{"formula": "GeSb₂SeTe₃", "case": "nanosheet, strained +2% along both in-plane axes", "xc": "PET-OMAD-S (machine-learned potential)", "E_strained − E_unstrained [meV/atom]": 4.369, "mean normal membrane stress (tension positive) [N/m]": 1.468}
{"formula": "Co₃NiSi₄", "sg": "R3, no. 146", "case": "under 4 GPa pressure", "xc": "PBE", "lattice parameter a [Å]": 6.239, "c lattice constant [Å]": 7.680, "ρ [g/cc]": 6.692, "average nearest-neighbor distance [Å]": 2.314, "min. Ni–1NN distance [Å]": 2.338, "maximum first-shell bond length around nickel [Å]": 2.719}
{"formula": "Pd₂Co₃", "sg": "R3̄m, no. 166", "case": "+1.6% isotropic strain within the (001) plane", "xc": "revPBE", "magnetic moment per atom [μ_B/atom]": 1.22}
{"formula": "NbAl₂", "sg": "I4/mmm, no. 139", "xc": "PBEsol", "mean atomic volume [A^3/atom]": 16.2}
{"formula": "SnSi₃O₈", "sg": "Immm, no. 71", "xc": "PBE0@PBE", "computed min. direct gap [eV]": 5.981}
{"formula": "Ge₃Si₃N₈", "sg": "Cc, no. 9", "xc": "PBEsol", "computed min. direct gap [eV]": 3.389}
{"formula": "Ta₂O₅", "sg": "C2/m, no. 12", "xc": "LDA", "lattice parameter a [Å]": 7.074, "lattice parameter b [Å]": 7.545, "c lattice constant [Å]": 3.778, "ρ [g/cc]": 7.988, "average nearest-neighbor distance [Å]": 1.911, "β angle of the conventional unit cell [deg]": 114.3, "measured": "Ta2O5 (β, orthorhombic): density 8.18 g/cm³"}
{"formula": "Co₃Cu₃Cd₂N₂", "sg": "P4̄m2, no. 115", "case": "+2.4% isotropic strain within the (001) plane", "xc": "HSE03", "max. atomic spin moment m_s [Bohr magnetons]": 1.696}
{"formula": "corundum-type In₂O₃", "xc": "SevenNet-0 (machine-learned potential)", "mean atomic volume [A^3/atom]": 13.3, "measured": "volume 12.61 Å³/atom (diffraction)"}
{"formula": "In₃GaAl₄O₁₂", "sg": "R3, no. 146", "xc": "r²SCAN+rVV10", "computed electronic band gap [eV]": 3.41}
{"formula": "BaS", "sg": "P63/mmc", "xc": "PBEsol", "mean atomic volume [A^3/atom]": 31.8, "measured": "BaS (Fm-3m): volume 32.58 Å³/atom (diffraction)"}
{"formula": "Ru₂CoNiSi₈", "sg": "Cm, no. 8", "xc": "PET-OMat-S (machine-learned potential)", "ΔH_f [eV atom⁻¹]": -0.40}
{"formula": "SiGe", "sg": "P2₁/m, no. 11", "case": "-2.4% isotropic strain within the (001) plane", "xc": "GFN1-xTB (tight binding)", "mean atomic volume [A^3/atom]": 22.5}
{"formula": "WZ GaAs", "xc": "GW (G0W0@PBE)", "computed electronic band gap [eV]": 1.18, "measured": "GaAs (phase not stated): band gap 1.42 eV (crystalline material)"}
{"formula": "Cr₂Se₃", "sg": "R3̄, no. 148", "xc": "r2SCAN", "remark": "doubtful", "D(E) averaged from about 0.2 eV below to about 0.2 eV above E_F [states/eV per atom]": 0.026}
{"formula": "Pb₂ZrTiO₆", "sg": "Pmm2, no. 25", "xc": "PBEsol0", "computed min. direct gap [eV]": 4.376}